Cu2GaAlTe4 (I-4) / HSE06 hybrid DFT / theoretical minimum direct energy gap: 1.70 eV [observed: Cu2GaAlTe4 (alloy, I-42d): band gap = 1.42 eV (nanostructure)]
BaSr$_{3}$Zn$_{4}$Sn$_{19}$ (R3c) / HSE06 hybrid DFT / theoretical minimum direct energy gap: 0.63 eV
In2S3 (Fddd) / HSE06 hybrid DFT / theoretical minimum direct energy gap: 1.93 eV [observed: In2S3 (β, I41/amd): smallest direct gap = 2.03 eV (300 K, optical)]
Cs$_{2}$In$_{2}$TeS$_{3}$ (C2/c) / HSE06 hybrid DFT / theoretical minimum direct energy gap: 2.42 eV
MgO (P63/mmc) / HSE06 hybrid DFT / theoretical minimum direct energy gap: 6.21 eV [observed: MgO (Fm-3m): band gap = 7.8 eV (direct)]
Li$_{2}$S (P6$_{3}$/mmc) / HSE06 hybrid DFT / theoretical minimum direct energy gap: 4.68 eV
CaB$_{6}$O$_{4}$N$_{4}$ (Pbcn) / HSE06 hybrid DFT / theoretical minimum direct energy gap: 6.06 eV / mass density: 2.48 g cm⁻³ / energy above the convex hull of competing phases: 30 meV per atom
K2ThCl6 (C2/c) / HSE06 hybrid DFT / theoretical minimum direct energy gap: 5.35 eV
GeSb$_{3}$O$_{6}$ (P2$_{1}$) / r²SCAN+rVV10 / theoretical minimum direct energy gap: 2.25 eV
Yb2Al2O5 (Pnma) / HSE06 hybrid DFT / theoretical minimum direct energy gap: 1.08 eV
trigonal Bi$_{2}$Ge$_{2}$Te$_{5}$ / HSE06 hybrid DFT / theoretical minimum direct energy gap: 0.91 eV
Mg$_{3}$ZnO$_{4}$ (Pm-3m) / HSE06 hybrid DFT / theoretical minimum direct energy gap: 5.37 eV
RaNiO$_{3}$ (P6$_{3}$/mmc) / HSE06 hybrid DFT / theoretical minimum direct energy gap: 3.36 eV / mass density: 7.94 g cm⁻³ / energy above the convex hull of competing phases: -22 meV per atom
TaOsSb (F-43m) / optB86b-vdW / theoretical minimum direct energy gap: 1.61 eV
Ag$_{2}$CdSiSeS$_{3}$ (Cm) / HSE06 hybrid DFT / theoretical minimum direct energy gap: 1.99 eV / theoretical energy gap including spin-orbit interaction: 1.84 eV / mass density: 4.74 g cm⁻³ / energy above the convex hull of competing phases: 25 meV per atom
SrMg5P4 (P-3m1) / r2SCAN meta-GGA / theoretical minimum direct energy gap: 2.40 eV
ZnCl2 (P42/nmc) / HSE06+D3 / theoretical minimum direct energy gap: 5.38 eV / mass density: 3.18 g cm⁻³ / energy above the convex hull of competing phases: -793 meV per atom [observed: density = 3.09 g/cm³ (β, calculated from lattice parameters)]
Na$_{3}$TaNb$_{2}$O$_{6}$ (P6$_{3}$/mmc) / HSE06 hybrid DFT / theoretical minimum direct energy gap: 2.24 eV
CuNOF$_{4}$ (C2/m) / HSE06 hybrid DFT / theoretical minimum direct energy gap: 3.59 eV
AcN (Fm-3m) / r²SCANh / theoretical minimum direct energy gap: 0.57 eV / mass density: 9.47 g cm⁻³
Ba$_{3}$GeO$_{4}$ (Pmn2$_{1}$) / HSE06 hybrid DFT / theoretical minimum direct energy gap: 3.50 eV / mass density: 5.55 g cm⁻³ / energy above the convex hull of competing phases: 128 meV per atom
BeB$_{2}$CN$_{4}$ (Cm) / HSE06 hybrid DFT / theoretical minimum direct energy gap: 4.80 eV
marcasite FeTe$_{2}$ (Pnnm) / r2SCAN meta-GGA / theoretical minimum direct energy gap: 0.90 eV
Li4ThTe4 (P-3m1) / r²SCAN+D4 / theoretical minimum direct energy gap: 1.05 eV